DFT results

Crystal; Space group; Case; Method; Remark; Result; expt.
Be₂GeSiP₄; I4̄, #82; -; evGW@r2SCAN; -; calculated smallest direct gap 2.109 eV; -
TiO₂; C2/m, #12; in the HfO₂ lattice; TPSSh; -; calculated smallest direct gap 3.032 eV; unstrained TiO2 (anatase, I41/amd): smallest direct gap 3.98 eV (experiment quoted from earlier work)
rhombohedral KNbO₃; -; +3% shear deformation between [112̄0] and [11̄00]; HSE06; -; "calculated smallest direct gap 4.673 eV; energy relative to the unstrained cell 2.828 meV/atom; shear stress 2.116 GPa"; -
Cs₃VO₄; Imm2, #44; -; HSE06; -; calculated smallest direct gap 4.978 eV; -
ordered Sn₀.₅Ge₀.₅O; P4mm, #99; (001) biaxial strain, ε = -3%; HSE06; -; calculated smallest direct gap 2.750 eV; -
InS; Pnnm; +0.8% biaxial strain in the (001) plane; TASK; doubtful: the result may owe much to the strain of another method's geometry; calculated smallest direct gap 2.619 eV; unstrained InS (Pnnm): smallest direct gap 2.44 eV (single crystal, 300 K, optical measurements)
half-Heusler LiZnN; -; -; HSE06@PBE; -; calculated smallest direct gap 1.923 eV; band gap 1.91 eV (at an unstated temperature)
CaMgGe; F4̄3m, #216; -; DD-r2SCANH; -; calculated smallest direct gap 1.792 eV; -
MgY4Se7; Cm; -; evGW0@PBEsol; -; calculated smallest direct gap 2.178 eV; -
CdHgZnSe₃; P3m1, #156; -; M08-HX; -; calculated smallest direct gap 3.370 eV; -
ZrSi₅N₈; R3̄m, #166; -; MS1; -; calculated smallest direct gap 2.097 eV; -
KNa2InCl6; R-3; -; HSE06; -; calculated smallest direct gap 5.268 eV; -
Rb₂HgBr₃Cl; Cm, #8; in the K₂HgBr₃Cl lattice; LDA; -; calculated smallest direct gap 2.232 eV; -
ScYTa₂O₈; P2, #3; -; HSE06; -; "calculated smallest direct gap 5.898 eV; shear modulus (Hill average) 63.96 GPa; Young's modulus (Hill average) 169.3 GPa; Poisson's ratio (Hill average) 0.324; longitudinal speed of sound in a polycrystal 5.885 km/s; transverse speed of sound in a polycrystal 3.004 km/s"; -
Cs2HfF6; P-3m1; -; r2SCAN; -; calculated smallest direct gap 8.335 eV; -
rock-salt SrO; Fm-3m; +1% uniaxial strain along [110]; LDA; -; calculated smallest direct gap 3.110 eV; unstrained SrO (NaCl structure, Fm-3m): smallest direct gap 5.79 eV (2 K, at X)
InB3N4; P-43m; -; M06-SX; -; calculated smallest direct gap 5.018 eV; -
Na₂GeN₂; I4/mmm, #139; (100) biaxial strain, ε = +0.75%; HSE06; -; "calculated smallest direct gap 1.608 eV; energy relative to the unstrained cell 0.705 meV/atom; mean in-plane stress, positive in tension 0.898 GPa"; -
Zn₃Pb₃Se₅Te; P3m1, #156; in the Zn₃Hg₃Se₅Te lattice; GW (G0W0 from r2SCAN); -; calculated smallest direct gap 1.358 eV; -
SrMgZn₂F₈; Cmmm, #65; (001) biaxial strain, ε = +0.8%; HSE06; -; calculated smallest direct gap 7.323 eV; -
BAl₃N₂As₂; Cm, #8; -; r2SCAN; -; calculated smallest direct gap 0.294 eV; -
InGa₃AlSb₅; R3m, #160; -; HSE06; -; calculated smallest direct gap 0.469 eV; -
ordered Cd₀.₅Zn₀.₅Se; Pmc2₁, #26; -; GW (G0W0 from r2SCAN); -; calculated smallest direct gap 1.973 eV; Cd0.5Zn0.5Se (alloy, F-43m): band gap 2.1 eV (experimental value quoted from Adachi's 2009 compilation)
SrNbNO₂; I4cm, #108; +1% axial strain along [110] at fixed cross-section; r2SCAN+rVV10; -; calculated smallest direct gap 1.762 eV; unstrained SrNbNO2 (alloy, I4/mcm): band gap 1.9 eV (optical absorption edge)